DFT results

According to PBE0, the (100) surface of MgCoO2 (space group Pmn21) (4.9 Å film) (remark: not the ground state; doubtful) has an electron affinity χ of 2.17 eV. At the DFT-r2SCAN level, a neutral H interstitial in YSc2Al2N5 (space group C2/m) (30-atom cell) shows a largest atomic spin magnetic moment of 0.131 Bohr magnetons. According to DFT-PBEsol, an In-for-Zn substitution (In$_{Zn}$) in Mg$_2$ZnO$_3$ (space group C2/c) (1/6 substitution) (remark: doubtful: it includes the strain energy of another functional's geometry) has a substitution energy of 2.15 eV. According to RPBE, ScAl3N4 (space group Pm-3m) has a calculated band gap E$_g$ of 2.17 eV. At the WC level, the wurtzite AlAs(10-10) surface (space group P6$_3$mc) (slab thickness = 17.4 Å) shows a calculated band gap E$_g$ of 1.47 eV. In experiments on bulk AlAs (F-43m), the band gap is 2.2 eV (298 K). At the WC level, the ordered Sn$_{0.5}$Si$_{0.5}$O$_2$(010) surface (space group P2$_1$2$_1$2) (slab thickness = 9.8 Å) shows an electron affinity χ of 5.15 eV. According to rVV10, a sheet of SiP (space group C2/m) (2 layers) has an energy of cleavage of 0.38 J m-2. According to PBE+D3(BJ), an As-for-Se substitution (As$_{Se}$) (next to 3 Nb) in NbMoSe$_4$ (space group P-6m2) (1/16 substitution) has a cell parameter a of 3.343 angstrom, a c-axis lattice parameter of 12.56 angstrom, a mean distance between the dopant and its 3 nearest neighbours of 2.591 angstrom and a relative change in mean atomic volume of -0.792 %. At the DFT-PBEsol level, a thin film exposing the (111) face of NiSi$_2$ (~9 Å thick, outermost Si replaced by Mo) shows an avg. NN distance r$_{NN}$ of 2.312 angstrom, a thickness between the outermost atoms of 7.960 angstrom and a first-neighbor distance from a substitutional site to the film's host atoms of 2.397 angstrom. According to PET-OMAD-S (machine-learned potential), PtSb$_2$ (space group P-3m1) has a mean atomic volume of 23.3 Å³/atom. When PtSb2 (Pa-3) is measured, the volume is 22.28 Å³/atom (diffraction). According to PBE0, Cs$_2$LiCoF$_6$ (space group R-3m) has a largest atomic spin magnetic moment of 3.277 Bohr magnetons. At the optB86b-vdW level, a 2D sheet of BiInSe$_2$Te (space group R3m) (layer count 1) shows an ionization potential of 5.43 eV. At the DFT-r2SCAN level, a 2D sheet of ordered WTe$_{0.75}$Se$_{1.25}$ (remark: doubtful) shows an ionization potential of 4.90 eV. According to DFT-r2SCAN, a neutral O self-interstitial (O$_{i}$) in CaFeP$_2$O$_7$ (space group P-1) (44 atoms/cell) has a net spin magnetization integrated over the cell of 18 Bohr magnetons and a largest atomic spin magnetic moment of 3.723 Bohr magnetons. According to DFT-PBEsol, the PdSe(10-10) surface (space group P6$_3$/mmc) (slab thickness = 9.9 Å) has an electronic density of states near the Fermi level (within about 0.2 eV) of 0.562 states/eV per atom. According to DFT (LDA), the (110) surface of CoAgAl2 (space group P4/mmm) (6.0 Å film) has an electronic density of states near the Fermi level (within about 0.2 eV) of 0.778 states/eV per atom. At the rSCAN level, InGaSTe (space group Pmn2$_1$) (remark: doubtful) shows a calculated band gap E$_g$ of 0.93 eV. According to PET-MAD-S 1.6 (machine-learned potential), the ordered W$_{0.25}$Mo$_{0.75}$(010) surface (space group Cmmm) (slab thickness = 4.5 Å) has a surface energy σ of 2.97 J m-2. According to DFT-PBEsol, Sn$_2$PbS$_2$Se (space group Cmcm) (remark: doubtful: the cell and its end members may not have kept one structure) has a formation energy referenced to the I4/mmm phases of Pb$_3$S$_2$Se and Sn$_3$S$_2$Se of -0.615 meV atom⁻¹. At the GFN1-xTB (tight binding) level, As substituting for S (site 3 of 3) in TiMoS3Se (space group P3m1) (1 in 12) (remark: doubtful: it relaxed to a cell whose proportions differ from the given one's by over 8%) shows an electronic density of states near the Fermi level (within about 0.4 eV) of 0.394 states/eV per atom. According to DFT-PBEsol, a Si-for-Ga substitution (Si$_{Ga}$) in ordered Al$_{0.6}$Ga$_{0.4}$N (space group R-3m) (25% Si doping) (remark: doubtful) has a net spin magnetization integrated over the cell of 0.407 Bohr magnetons and a largest atomic spin magnetic moment of 0.103 Bohr magnetons. According to LAK, a sheet of SnGeS4 has an electron affinity χ of 4.36 eV. According to DFT-PBEsol, the MnP-type MoAs(001) surface (slab thickness = 9.6 Å) has an avg. NN distance r$_{NN}$ of 2.517 angstrom, a film thickness measured between the outermost atomic centers of 8.709 angstrom and a shortest interatomic distance of 2.500 angstrom. According to DFT-PBEsol, an I-for-Te substitution (I$_{Te}$) in NaAuTe (space group P6$_3$/mmc) (1/8 substitution) has a cell parameter a of 4.643 angstrom, a c-axis lattice parameter of 8.440 angstrom, a mean distance between the dopant and its 3 nearest neighbours of 3.245 angstrom and a relative change in mean atomic volume of 1.018 %.